DFT results

Crystal & Symmetry & Case & Method & Remark & Magnetic moment per atom [Bohr magnetons per atom] & experiment \\
\hline
Bi$_{4}$CoFe$_{4}$ & I4/m & - & SOGGA & - & 1.28 & - \\
MoCo2Ni & I-4m2 & - & GGA-PBEsol & - & 0.30 & - \\
OsS$_{2}$Cl$_{12}$ & C2/m & - & rVV10 & - & 0.13 & - \\
Pd$_{3}$Ni & Cmmm & - & HSE06 hybrid DFT & - & 0.55 & - \\
Heusler MnCo2Si & Fm-3m & -1.6% biaxial strain in the (001) plane & WC & - & 1.25 & unstrained MnCo2Si (L2_1 full Heusler, Fm-3m): saturation moment per atom 1.268 μB (4 K, neutron diffraction) \\
LaDyCu2Si2 & P-3m1 & - & GGA-PBEsol & - & 0.81 & - \\
Al$_{3}$CoNi$_{2}$ & P3m1 & - & GGA-PBEsol & - & 0.24 & - \\
MnFe5CoGe & P2/m & +3% biaxial strain in the (100) plane & HISS & doubtful: the cells may be in different spin or electronic states, so their differences needn't come from the stated change & 2.54 & - \\
Pd$_{2}$FeZr & I4/mmm & - & r2SCAN-L & - & 0.62 & - \\
LiLu2FeO6 & R-3 & spins parallel & r2SCANh & - & 0.30 & - \\
RuCa$_{3}$O$_{6}$ & C2/m & fixed Ba$_{3}$RuO$_{6}$ cell & HSE06 hybrid DFT & - & 0.20 & - \\
CuGeF$_{6}$ & P3 & - & GGA-PBEsol & - & 0.12 & - \\
RuLaBa$_{2}$O$_{6}$ & R$\bar{3}$ & - & vdW-DF-cx & - & 0.30 & - \\
In$_{3}$AlRh$_{2}$Cu$_{2}$Fe$_{4}$Hf$_{4}$ & Fmm2 & - & HSE12s & - & 0.34 & - \\
CrPt12 & Im-3 & - & HSE06 hybrid DFT & not the ground state & 0.16 & - \\
Cu$_{6}$GdLaCa & P6/mmm & - & GGA-PBEsol & - & 0.82 & - \\
copper manganite & Fd$\bar{3}$m & two-up, two-down spin sequence & GGA-PBEsol & - & 0.00 & - \\
uranium digermanide & Cmmm & - & DFT-LDA & - & 0.46 & saturation moment per atom 0.48 μB (spontaneous moment from magnetization) \\
RhPtMnHf & F$\bar{4}$3m & - & LAK & - & 1.29 & - \\
RhCo$_{4}$Ir$_{3}$ & P4mm & P = 6 GPa & r2SCAN meta-GGA & - & 1.11 & - \\
AlMnPd6 & P4/mmm & - & GGA-PBEsol & - & 0.51 & - \\
PdMnP & Pmmn & AFM ↑↓↑↓ & r2SCAN meta-GGA & - & 0.00 & - \\
PdCoTi$_{4}$ & P4/mmm & - & DFT-LDA & - & 0.00 & - \\
MnO & Cm & at 8 GPa & r2SCAN meta-GGA & - & 0.00 & - \\